crystal & symmetry & system & observed & theory & remark & magnetic moment per atom [μB/atom] \\
\hline
CuAl2-type CrSb2 & I4/mcm & spins ferromagnetic & CrSb2 (I4/mcm): saturation moment per atom = 0.4 μB (saturation moment) & DFT-PBE & - & 0.70 \\
WVMo2S8 & P-6m2, no. 187 & - & - & HSEsol & - & 0.08 \\
K4Ni7Ge2 & R-3m & - & - & DFT-PBE & - & 0.15 \\
WMn3Zn4 & P4/mmm & - & - & DFT-PBE & - & 1.15 \\
HfTaFe4 & P63mc, no. 186 & +1.5% isotropic strain within the (0001) plane & - & DFT (LDA) & - & 0.85 \\
double perovskite Ba2MnMoO6 & Fm-3m & - & - & DFT-PBE & - & 0.45 \\
CrVO4-III & - & - & - & DFT-PBEsol & not the ground state & 0.50 \\
TiAu2 & I4/mmm & +0.8% biaxial strain in the (001) plane & - & DFT-PBEsol & - & 0.09 \\
RbScCuN2 & P-4m2, no. 115 & sheared by +3.6% between the [100] and [001] axes & - & DFT-PBE & - & 0.13 \\
CoCl2 & - & two-dimensional crystal & - & DFT-PBEsol & - & 1.00 \\
Tl2FeO2 & Ibam & - & - & PBE+U & - & 0.00 \\
Sr2RuFeO6 & P4/mmm, no. 123 & - & - & DFT-PBE & - & 0.44 \\
LaBiFe2O6 & P4/mmm, no. 123 & - & - & DFT-r2SCAN & - & 0.75 \\
La2MnFeO6 & R-3, no. 148 & - & - & DFT-PBEsol & not the ground state & 0.10 \\
Cr2FeCoO6 & R3, no. 146 & +1% biaxial (11-20) strain at constant perpendicular cell length & - & DFT-PBEsol & - & 1.08 \\
V2InSbO6 & P1, no. 1 & - & - & DFT-r2SCAN & - & 0.00 \\
FeCoPd & P3m1, no. 156 & ε_[0001] = +2%, uniaxial & - & revTPSS & - & 1.60 \\
ordered Cs0.5K0.5CrF4 & P4/nmm, no. 129 & - & - & PBE+U & - & 0.00 \\
CsV2F7 & C2/c, no. 15 & - & - & PBE+U & - & 0.40 \\
ZrRuN2 & P4/mmm, no. 123 & with the lattice vectors of ZrCrN2 & - & DFT-PBEsol & - & 0.11 \\
MnPtSb & F-43m & - & saturation moment per atom = 1.38 μB & SCAN & - & 1.40 \\
CrPtTe4 & P2/m, no. 10 & - & - & DFT (LDA) & - & 0.45 \\
Sr2GeMnO6 & P-3m1, no. 164 & - & - & PBE0 & not the ground state & 0.30 \\
FeRhPtAl & Pmmm, no. 47 & ε_[010] = +3%, uniaxial & - & DFT-PBEsol & - & 0.95 \\
NiZnZrO4 & C2, no. 5 & - & - & PBE+U & - & 0.14 \\
MnN & Fm-3m & - & - & DFT-PBE & - & 1.33 \\
MgGdGa & P-62m & - & - & DFT-PBEsol & - & 2.34 \\
Ba5Ni2CrO10 & I4/mmm & - & - & DFT-r2SCAN & - & 0.24 \\
V3CrO8 & Cmmm, no. 65 & - & - & DFT-PBEsol & - & 0.41 \\
Hf2ZrV & Imm2 & +1% biaxial strain in the (001) plane, other dimensions held & - & DFT-PBE & - & 0.47 \\
CrWN2 & P-6m2 & - & - & rSCAN & doubtful & 0.43 \\
FeCo9 & P-6m2, no. 187 & - & - & DFT-PBE & - & 1.66 \\